YF3 [#225], on the lattice of BiF3; GW (G0W0@PBE); calculated direct gap E_g,dir: 8.726 eV
KScTi2O6 [Pmm2]; PBE; calculated direct gap E_g,dir: 3.130 eV
MoSeS [#12], -1% biaxial strain in the (100) plane; PBE+D3(BJ); calculated direct gap E_g,dir: 1.267 eV
GeSi2 [#8], +2% uniaxial strain along [100]; GFN1-xTB (tight binding); calculated direct gap E_g,dir: 0.390 eV
tetragonal rutile SnO2, +1% biaxial strain in the (001) plane; PBEsol (remark: doubtful); calculated direct gap E_g,dir: 0.792 eV [experiment: unstrained SnO2 (P42/mnm): band gap 3.6 eV (300 K, optical)]
Pb2SnI6 [P-3m1]; HSE06@PBE; calculated direct gap E_g,dir: 2.516 eV
ZnSiN2 [P3m1], +0.75% biaxial strain in the (0001) plane; HSE06@PBE; calculated direct gap E_g,dir: 2.164 eV
rhombohedral Al4C3; HSE06; calculated direct gap E_g,dir: 2.898 eV
Al2AsSb [#156], +1.5% uniaxial strain along [1-100]; GW (G0W0@PBE); calculated direct gap E_g,dir: 0.829 eV
B2AsSb [#115]; PBE; calculated direct gap E_g,dir: 0.922 eV
ScInGaN3 [P3m1]; GW (G0W0@LDA); calculated direct gap E_g,dir: 2.719 eV
Ga2YLaO6 [#155]; HSE06; calculated direct gap E_g,dir: 5.236 eV